| Formula | Space group | System | Functional | Remark | Theoretical smallest valence-to-conduction band gap at the same k-point [eV] | experiment |
|---|---|---|---|---|---|---|
| CsMnI3 | P63/mmc | +3% biaxial strain in the (0001) plane | revTPSS | - | 2.215 | - |
| orthorhombic ordered Ga₀.₂Al₀.₈P | Imm2 | at 0.5 GPa | PBE0@PBE | - | 2.954 | - |
| triclinic ordered Si₁.₂₅Ge₁.₇₅P₄ | P1 | - | GLLB-SC | - | 0.771 | - |
| rhombohedral indium gallium oxide (InGaO₃) | R3c | - | DFT-LDA | - | 1.925 | InGaO3 (β-Ga2O3 type, C2/m): band gap = 3.3 eV (approximate) |
| rhombohedral yttrium indium oxide (YIn₃O₆) | R3 | - | PBE+U | - | 2.203 | - |
| In2SeS | P3m1 | at 1.5 GPa | PBE+D3(BJ) | - | 0.531 | - |
| Mg6SeTe5 | P3m1 | +3.6% shear strain between [1-100] and [0001] | HSEsol | - | 2.695 | - |
| rhombohedral ordered ZnSe₀.₅Te₀.₅ | R3m | - | B3LYP | - | 1.721 | ZnSe0.5Te0.5 (alloy, F-43m): band gap = 2.3 eV |
| Ge5SiN8 | F-43m | -2% biaxial strain in the (001) plane | HSE06@PBE | - | 3.027 | - |
| HfGeTi2O8 | P422 | - | GGA-PBEsol | - | 0.413 | - |
| MgHg4S5 | I-4 | - | HSE06@PBE | - | 1.109 | - |
| ZrSnS4 | - | sheet | HSE | - | 1.864 | - |
| monoclinic Ag₂In₂SeTe₃ | C2 | +1.2% biaxial strain in the (001) plane | B3LYP | - | 1.252 | - |
| orthorhombic hafnium tungsten oxide (HfWO₅) | Pmn2₁ | at 8 GPa | HSE06@PBE | - | 2.486 | - |
| monoclinic indium gallium aluminum nitride (In₅GaAl₂N₈) | Cm | -3.6% biaxial strain in the (001) plane, other dimensions held | HSE06@PBE | - | 1.795 | - |
| anatase HfO2 | I41/amd | - | revTPSS | - | 4.761 | HfO2 (monoclinic, P21/c): smallest direct gap = 5.61 eV (powder, 300 K, diffuse reflectance) |
| BaPbZr2O6 | P4/mmm | - | HSE06@PBE | - | 5.081 | - |
| orthorhombic Mg₃B₂S₆ | Pnnm | - | HSE06@PBE | - | 3.062 | - |
| rhombohedral LaSc₂BO₆ | R32 | - | HSE | - | 5.233 | - |
| zinc-blende InP | - | - | mBJ | - | 1.404 | band gap = 1.35 eV (cubic (-43m)) |
| W4S5Se3 | Pm | - | GW (G0W0 from PBE) | - | 1.774 | - |
| monoclinic Na₂Sb₂TeSe₃ | Pm | -1% biaxial strain in the (001) plane | HSE06@PBE | - | 1.547 | - |
| LiNbO3-type MgSiO₃ | - | +3% uniaxial strain along [0001] | GGA-PBE | - | 4.653 | unstrained MgSiO3 (enstatite, Pbca): band gap = 8.8 eV (300 K, normal-incidence specular reflectance) |
| MoSSe | - | freestanding sheet | HSEsol | - | 2.243 | - |
| BiSbTe₃ | - | freestanding sheet | HSE06@PBE | - | 1.378 | - |
| 3C-SiC | - | +2.25% biaxial strain in the (110) plane | GW (G0W0 from PBE) | - | 5.198 | unstrained SiC (3C, F-43m): smallest direct gap = 6.0 eV (298 K) |
| monoclinic SnGeSiN₄ | Pm | +1% biaxial strain in the (001) plane | HSE06@PBE | - | 2.796 | - |
| trigonal zinc sulfide (ZnS) | P3m1 | -3.6% uniaxial strain along [0001] | HSE06@PBE | - | 3.316 | unstrained ZnS (β, F-43m): band gap = 3.54 eV (300 K) |
| WMo3S8 | P-6m2 | - | GFN1-xTB (tight binding) | doubtful: it relaxed to a cell whose proportions differ from the given one's by over 8% | 0.884 | - |
| GeBi2Te4 | - | sheet | HSE | doubtful | 1.578 | - |
| monoclinic Si₅Ge₇ | Cm | at 3 GPa | DFT-LDA | - | 0.246 | - |
| alpha-Ga2O3 | R-3c | -2.4% uniaxial strain along [11-20] | PBE+D3(BJ) | - | 3.003 | unstrained Ga2O3 (α (corundum), R-3c): smallest direct gap = 5.3 eV |